First-principles data

Task: estimate the HSE06@PBE result for a (010) film of Ga2AlP3 (slab thickness ca. 12 Å, Miller indices {110} in the underlying cubic lattice, Sb substitution at the outermost P positions).
Answer: computed smallest direct gap 1.139 eV

Q: What does HSE06 give for the rutile TiO2(001) surface (t_film = 14.6 Å)?
A: The computed smallest direct gap is 3.885 eV.
As measured, bulk TiO2 (rutile, P42/mnm) has a smallest direct gap of 3.2 eV.

Task: estimate the HSE06@PBE result for a sheet of PbPTe3 (No. 148) (2-layer stack).
Answer: computed smallest direct gap 1.635 eV

Task: estimate the PBE result for a (0001) film of Li3Bi (with a thickness of about 8 Å).
Answer: computed smallest direct gap 0.930 eV

Task: estimate the LDA (VWN) result for a sheet of ε-InSe (No. 187) (3-layer stack).
Answer: computed smallest direct gap 0.723 eV
In the lab, InSe (P-6m2) shows an optical gap of 2.84 eV (film, 1 layer, 300 K, photoluminescence).

Task: estimate the revTPSS result for ZrTiO4 (P21).
Answer: computed smallest direct gap 2.742 eV
When ZrTiO4 (alloy, Pbcn) is measured, the band gap is 3.65 eV (diffuse reflectance at room temperature).

Q: What does PBE give for SrPbCl4 (No. 166)?
A: The computed smallest direct gap is 4.148 eV.

Task: estimate the HSE06@PBE result for a sheet of BiSbSe2Te (R3m) (3 layers).
Answer: computed smallest direct gap 0.850 eV
Experimentally, bulk BiSbSe2Te (alloy, R-3m) has a band gap of 0.26 eV (5 K, onset of infrared transmittance).

Task: estimate the HSE06@PBE result for the Cs6O2ICl(11-20) surface (No. 187) (t_film = 8.1 Å).
Answer: computed smallest direct gap 2.754 eV

Q: What does HSE06@PBE give for a sheet of WMoS4 (No. 59) (2-layer stack)?
A: The computed smallest direct gap is 2.166 eV.
In the lab, bulk WMoS4 (alloy, P63/mmc) shows a smallest direct gap of 1.85 eV (photoluminescence).

Task: estimate the vdW-DF-cx result for a sheet of BiSbTe3 (No. 160) (number of layers: 1).
Answer: computed smallest direct gap 1.032 eV

Task: estimate the r²SCAN+rVV10 result for a sheet of 1T-HfS2 (2-layer stack).
Answer: computed smallest direct gap 2.356 eV

Q: What does PBE0@PBE give for the Ta3N5(001) surface (No. 63) (t_film = 5.2 Å)?
A: The computed smallest direct gap is 2.591 eV.

Task: estimate the HSE06@PBE result for Ge2Bi3SbTe8 (No. 6).
Answer: computed smallest direct gap 0.752 eV

Task: estimate the HSE06@PBE result for InGa2Al2As5 (No. 8).
Answer: computed smallest direct gap 1.193 eV

Q: What does optB86b-vdW give for a sheet of Bi2Te3 (No. 166) (number of layers: 1)?
A: The computed smallest direct gap is 1.267 eV.
When bulk Bi2Te3 (R-3m) is measured, the smallest direct gap is 0.18 eV.

Task: estimate the LDA result for the K3Na2Cl5(100) surface (No. 71) (t_film = 8.3 Å).
Answer: computed smallest direct gap 4.293 eV

Task: estimate the HSE06@PBE result for a (110) film of InAs (t ≈ 11 Å, outermost As atoms replaced with Sb).
Answer: computed smallest direct gap 0.836 eV

Task: estimate the r2SCAN result for GaAlAsSb (No. 156).
Answer: computed smallest direct gap 0.594 eV

Task: estimate the HSE06 result for the GeSiN2O(001) surface (No. 4) (t_film = 9.6 Å).
Answer: computed smallest direct gap 4.427 eV

Task: estimate the WC result for a (0001) film of Rb3Bi (about 12 Å thick, with K for the outermost Rb).
Answer: computed smallest direct gap 0.276 eV

Task: estimate the HSE06@PBE result for the HfZrO4(100) surface (No. 59) (t_film = 7.1 Å).
Answer: computed smallest direct gap 5.476 eV

Task: estimate the LDA result for YBiTe3 (R3m).
Answer: computed smallest direct gap 0.855 eV

Q: What does r2SCAN give for the (0001) surface of corundum-type In2O3 (R-3c) (4.9 Å film)?
A: The computed smallest direct gap is 1.632 eV.
In experiments on bulk In2O3 (bixbyite, Ia-3), the band gap is 2.9 eV.